Calculated properties

According to PBE+D3(BJ), As at the O position (As_O) (next to 2 Si) in GeSi3O8 [P-4] (substitution level 1/16) has a cell spin magnetic moment of 1.001 μB and a maximum site-projected spin moment of 0.394 μB.

At the Stillinger-Weber (force field) level, Cd5SSe4 [R3m] shows a stiffness matrix element C44 of 30.58 GPa.

At the HSE06@PBE level, the (001) surface of NaSb [P21/c] (11.2 Å film) shows a theoretical Eg of 1.31 eV. Measurements on bulk NaSb (P21/c) find a band gap of 0.82 eV.

According to GGA-PBE, orthorhombic antiperovskite Ca3NAs has an enthalpy of formation of -1.09 eV/atom.

According to GGA-PBE, the (11-20) surface of WN2 [P63/mmc] (5.9 Å film) has a theoretical Eg of 0.00 eV.

According to GGA-PBEsol, scandium indium oxide (ScIn3O6) [R3] has a GH of 66.44 GPa, a Hill Young's modulus EH of 176.5 GPa, a stiffness matrix element C11 of 287.3 GPa, a stiffness matrix element C12 of 152.1 GPa, a stiffness matrix element C13 of 116.9 GPa and a stiffness matrix element C33 of 219.1 GPa.

At the HSE06@PBE level, N substituting for O in alpha-Al2O3 [R-3c] (1 in 24) shows a theoretical largest eigenvalue gap in the neighborhood of the Fermi level of 4.064 eV, a theoretical energy gap between occupied and unoccupied states of 2.870 eV, a cell spin magnetic moment of 1 μB and a maximum site-projected spin moment of 0.267 μB. Experiment gives undoped Al2O3 (R-3c) a band gap of 8.8 eV.

According to rVV10, SnPbGe2Se4 [Pm] has a hole conductivity effective mass (directional harmonic mean) of 0.421 m0, a GH of 15.38 GPa, a Hill Young's modulus EH of 39.45 GPa, a maximum phonon frequency at Γ (simulation cell) of 206.0 cm^-1, a formation energy referenced to the Pmc21 phases of SnGeSe2 and PbGeSe2 of 2.378 meV atom⁻¹ and a Poisson's ratio νH in the Hill approximation of 0.283.